Calculated properties

formula  symmetry  system  method  cell volume per atom [Å3/atom]  measured
ordered Cd0.75Zn0.25S  Cm  under uniaxial strain of -2.4% in the [100] direction  MACE-MPA-0 (machine-learned potential)  24.5  -
CaCu5-type LaNi5  P6/mmm  +1.5% biaxial strain in the (11-20) plane  PBEsol  13.9  unstrained LaNi5 (P6/mmm): volume 14.42 Å³/atom (diffraction)
ordered AlSe0.5S0.5  P-6m2  +1.6% (0001) biaxial strain  PBE+D3(BJ)  23.4  -
wurtzite CdSe  P63mc  -  WC  28.1  volume 28.05 Å³/atom (diffraction)
NaCl-type ScS  -  -  PBEsol  17.0  volume 17.23 Å³/atom (diffraction)
Ni4CoSi10  I4/m  -  LDA  12.6  -
HfZrGe2O8  Cmm2  -  PBE  11.3  -
BaSrHf2O6  Fm-3m  -  PBE  14.7  -